Crystal, Space group, System, Theory, Remark, Result, experiment
Pd2Se3, -, "neutral vacant Pd site (Va(Pd)) in a sheet, 20-atom cell, Pd-rich", PET-OMat-S (machine-learned potential), -, formation energy 1.60 eV, -
NiTi(010) slab, "Pnma, #62", 4.1 Å film, PET-OMat-S (machine-learned potential), -, surface energy 2.06 J/m², -
Zn2SiO5, "Cm, #8", "Al replacing Zn (Al(Zn)), 1 in 8", PBEsol+U, -, net spin moment of the cell 1 μB; largest spin moment on one atom 0.643 μB, -
Zr5SnGe2, "Fmmm, #69", "Ga replacing Sn (Ga(Sn)), 1 in 4", r2SCAN-L, doubtful: it includes the strain energy of another functional's geometry, substitution energy 0.31 eV, -
Pt3Cu4, R3, -, r2SCAN, -, density of states within about 0.4 eV of the Fermi level 0.649 states/eV per atom, -
MnNiF6, "R-3, #148", "Mg replacing Mn (Mg(Mn)), 1 in 4", PBEsol, -, calculated gap between filled and empty levels 0.000 eV, -
ordered Mg0.5Cd0.25Zn0.25S(010) slab, "Cm, #8", 6.0 Å film, PET-OMAD-S (machine-learned potential), -, surface energy 0.51 J/m², -
BaRh2Sb, R-3m, -, PET-OMat-S (machine-learned potential), -, formation energy -0.53 eV per atom, -
honeycomb Li2IrO3(010) slab, -, 4.2 Å film, r2SCAN, -, work function 4.35 eV, -
Ga2Al3N4P, I-4m2, -, HSE06, -, calculated widest gap near the Fermi level 0.714 eV; calculated gap between filled and empty levels 0.714 eV, -
Ga3BNP3, "Amm2, #38", "neutral vacant N site (Va(N)), 48-atom cell, from the pure elements", r2SCAN, -, formation energy 2.37 eV, -
Na2ThAs2, "P-3m1, #164", -, PBEsol, -, bulk modulus 45 GPa, -
ZrP2O7, "Pnnm, #58", -, r2SCAN+rVV10, -, volume 15.6 Å³ per atom, ZrP2O7 (Pbca): volume = 14.01 Å³/atom (diffraction)
SrMoNiP2(100) slab, "I-4m2, #119", 5.8 Å film, PBEsol, -, surface energy 1.60 J/m², -
Na2CdSiSe4(100) slab, "I-4, #82", 10.0 Å film, HSEsol, -, ionization potential 6.09 eV, -
CoPt2(100) slab, "I4/mmm, #139", 4.0 Å film, r2SCAN, -, density of states within about 0.2 eV of the Fermi level 0.801 states/eV per atom; spin polarisation near the Fermi level -54.74 %; largest spin moment on one atom 2.264 μB, -
Hg7SeTe6, "Cm, #8", "Sb replacing Te (Sb(Te)) (site 2 of 6), 1 in 18", r2SCAN+D3(BJ), -, calculated gap between filled and empty levels 0.000 eV, -
In6P2As3Sb, "P1, #1", "Si replacing P (Si(P)) (site 1 of 2), 1 in 4", HSE06, -, calculated widest gap near the Fermi level 0.213 eV; calculated gap between filled and empty levels 0.000 eV, -
FrNaH2(100) slab, "P4/nmm, #129", 4.5 Å film, r2SCAN+SOC, -, electron affinity 0.56 eV, -
BiSb2GaTe6, "P1, #1", "neutral vacant Te site (Va(Te)) (next to 2 Ga), 30-atom cell", HSE06+D3(BJ), -, calculated widest gap near the Fermi level 0.432 eV; calculated gap between filled and empty levels 0.432 eV, -
NaLiH6Si4O12, Cc, -, r2SCAN+D3(BJ), -, calculated band gap 5.86 eV, -
Ca2TiNi3As4, "C222, #21", "P replacing As (P(As)) (site 2 of 3), 1 in 12", r2SCAN, doubtful: it includes the strain energy of another functional's geometry, substitution energy -0.38 eV, -
ordered Hg0.2Zn0.8S0.4Te0.6, "Cm, #8", "neutral Hg-on-Zn antisite defect (Hg(Zn)) (site 2 of 4), 30-atom cell, from the pure elements", r2SCAN, -, formation energy 1.09 eV, -
Ba3Fe2AlO9, "P-3m1, #164", "Sr replacing Ba (Sr(Ba)) (site 2 of 2), 1 in 9", HSE06, doubtful: it includes the strain energy of another functional's geometry, substitution energy -1.00 eV, -